DFT results

Nb3SbO10 in Cm | SevenNet-0 (machine-learned potential) | Voigt–Reuss–Hill shear modulus: 28.18 GPa | VRH Young's modulus: 76.53 GPa | highest Γ-point phonon frequency of the simulation cell: 894.0 cm^-1 | mixing enthalpy with respect to Cmcm Sb2O5 and Cmcm Nb2O5: 13.74 meV/atom | Hill-averaged Poisson ratio: 0.358 | speed of sound (longitudinal, polycrystalline): 5.332 km s⁻¹
ordered Ta0.5Nb0.5N in P3m1 | PET-MAD-S 1.6 (machine-learned potential) | K_0: 260 GPa
BaSi in Cmcm | SCAN (remark: doubtful: it includes the strain energy of another functional's geometry) | E_form: -0.48 eV atom⁻¹; vs experiment: formation enthalpy = -100 kJ/mol (give or take 0.03, by Knudsen effusion)
α-cristobalite SiO2 in P41212, neutral Si vacancy, 24-atom cell | AM05 | calculated largest E_g near the Fermi energy: 4.454 eV | calculated energy gap between occupied and unoccupied states: 0.651 eV; vs experiment: undoped SiO2 (phase not stated): band gap = 9.0 eV (indirect)
rhombohedral Bi2Se3 in R-3m | HSE06@PBE | calculated lowest direct bandgap: 0.518 eV; vs experiment: band gap = 0.3 eV (quintuple-layer structure, ARPES)
cubic BaZrO3 in Pm-3m, Fe substituting for Zr, 14.3% Fe | GGA-PBE | lattice parameter a: 4.193 Å | mean distance between the dopant and its 6 nearest neighbours: 2.016 Å | change in average atomic volume: -2.453 %
ordered In0.5Ga0.5Sb(11-20) surface in P3m1, thickness t = 8.9 Å | GGA-PBEsol | electron affinity χ: 3.88 eV
Si2CN4(1 0 0) surface in Aea2, thickness t = 5.5 Å | non-SCC DFTB (tight binding) | surface energy: 0.69 J/m^2